Simulation summary

crystal & space group & functional & result & lab value \\
\hline
ordered Cd$_{0.25}$Mg$_{0.75}$Te & Pmm2, no. 25 & evGW0@r²SCAN & calculated minimum direct band gap 3.316 eV & Cd0.25Mg0.75Te (alloy, F-43m): band gap = 2.8 eV (film) \\
BaMgZrSe$_{4}$ & P4/nbm, no. 125 & PBEsol & m$_{e}$* 0.84 mₑ & - \\